Calculated properties

We ran SOGGA11 on hexagonal MgYCu<sub>2</sub> in No. 194 and found that its mean atomic volume is 19.9 Å3/atom.
When W3GaC2 in P63/mmc (at 8 GPa) is calculated with GGA-PBEsol, the mean atomic volume is 11.9 Å3/atom.
When monoclinic In<sub>5</sub>AlP<sub>6</sub> in No. 6 (biaxial ε<sub>∥</sub> = +1.5%, (010) plane) is calculated with MACE-MPA-0 (machine-learned potential), the mean atomic volume is 26.1 Å3/atom.
Experimentally, PuZn2 (Fd-3m) has a volume of 19.47 Å³/atom (diffraction). When cubic PuZn<sub>2</sub> in No. 227 is calculated with HSE, the mean atomic volume is 19.6 Å3/atom.
In experiments on ZnSe (F-43m), the volume is 22.76 Å³/atom (diffraction). When hexagonal ZnSe in No. 186 is calculated with MACE-MPA-0 (machine-learned potential), the mean atomic volume is 23.8 Å3/atom.
Experimentally, Cu3N (Pm-3m) has a volume of 13.87 Å³/atom (diffraction). When cubic Cu<sub>3</sub>N is calculated with SevenNet-0 (machine-learned potential), the mean atomic volume is 13.9 Å3/atom.
We ran r²SCAN on hexagonal Zr<sub>6</sub>SnBi<sub>2</sub> in No. 189 and found that its mean atomic volume is 23.7 Å3/atom.
We ran GGA-PBEsol on triclinic Mg<sub>4</sub>ZnSSe<sub>4</sub> in No. 1 (-2% [001] uniaxial strain) and found that its mean atomic volume is 24.5 Å3/atom.
When orthorhombic ScCuAlSn in No. 47 is calculated with HSE12s, the mean atomic volume is 18.1 Å3/atom.
When orthorhombic CdSnSb<sub>2</sub> in No. 31 is calculated with PET-OMat-S (machine-learned potential), the mean atomic volume is 36.5 Å3/atom.
We ran r2SCAN+rVV10 on ZrMo2Se4Te2 in Cm and found that its mean atomic volume is 23.8 Å3/atom.
When monoclinic Sc<sub>2</sub>IrNi<sub>2</sub>Pt in No. 15 is calculated with PET-OMat-S (machine-learned potential), the mean atomic volume is 15.4 Å3/atom.